Simulation summary

CuMg2GaS4 (copper magnesium gallium sulfide) (space group I-4) / HSE / calculated electronic band gap 3.0 eV
Ag4Sb2O5 (space group Pnna) / HSE / calculated electronic band gap 2.8 eV
Y6Ga2N (yttrium gallium nitride) (space group Fm-3m) / GGA-PBEsol / calculated electronic band gap 0.0 eV
SrAgTeF (space group P4/nmm) / r²SCAN / calculated electronic band gap 1.9 eV
Ti2VO4 (titanium vanadium oxide) (space group C2/m) / r²SCANh / calculated electronic band gap 1.5 eV
Sb4Se3SI4 (space group Pm) / HSE / calculated electronic band gap 2.0 eV
Cs3Ag3As2 (cesium silver arsenide) (space group R-3m) / r²SCAN / calculated electronic band gap 1.7 eV
Cu2CdSnTe4 (space group I-42m) / HSE06+D3 / calculated electronic band gap 0.9 eV
ordered MgSe0.8S0.2 (space group R-3m) / HSE / calculated electronic band gap 2.7 eV
CaB2C6 (space group Fmm2) / r²SCAN / calculated electronic band gap 0.7 eV
CuPt-ordered Ga0.5Al0.5As (space group R3m) / HSE / calculated electronic band gap 1.8 eV
TiCu4Al intermetallic (space group Cmmm) / r²SCAN / calculated electronic band gap 0.0 eV
Ca3C3Cl2 (space group Cmcm) / GW (G₀W₀@HSE06) / calculated electronic band gap 2.9 eV
SbSiTe3 (space group R-3) / evGW0 / calculated electronic band gap 1.1 eV [observed: band gap = 0.6 eV (powder, optical absorption edge)]
MgTiVO4 (space group Imma) / r²SCAN+U / calculated electronic band gap 1.0 eV
Cu3V2O8 (space group P-1) / HSE / calculated electronic band gap 3.4 eV [observed: band gap = 2.18 eV (powder, diffuse reflectance)]
Ba2Ta2O7 (space group Fd-3m) / r²SCAN / calculated electronic band gap 1.5 eV
Al2TeSe2 (space group I41md) / HSE / calculated electronic band gap 3.3 eV
InSbSe2 (space group R-3m) / HSE / calculated electronic band gap 0.0 eV
La3BeCrS7 (lanthanum beryllium chromium sulfide) (space group P63) / HSE / calculated electronic band gap 2.2 eV
MnPt3Cu4 intermetallic (space group Immm) / r²SCAN / calculated electronic band gap 0.0 eV
NbV3O8 (niobium vanadium oxide) (space group Cm) / HSE / calculated electronic band gap 2.4 eV
GaOF (space group Pnma) / HSE / calculated electronic band gap 4.7 eV
CaSnF6 (calcium tin fluoride) (space group Fm-3m) / HSE / calculated electronic band gap 8.1 eV
zinc hexafluorotitanate (ZnTiF6) (space group Fm-3m) / HSE / calculated electronic band gap 6.7 eV
scandium monocarbide (ScC) (space group I4/mmm) / r²SCAN / calculated electronic band gap 0.0 eV [observed: ScC (Fm-3m): band gap = 0 eV (a metal, no gap)]
β-lithium sulfate / HSE / calculated electronic band gap 8.1 eV
Na2Ni7O14 (sodium nickel oxide) (space group P-1) / r²SCAN+U / calculated electronic band gap 0.7 eV
aluminum arsenate (AlAsO4) (space group I-4) / HSE / calculated electronic band gap 6.6 eV
Rb2LiNbS4 (rubidium lithium niobium sulfide) (space group Fddd) / HSE / calculated electronic band gap 3.3 eV
Na5GaGe2 (sodium gallium germanide) (space group P21/m) / HSE / calculated electronic band gap 0.4 eV
Pb3TiO5 (space group Pmmn) / HSE / calculated electronic band gap 3.4 eV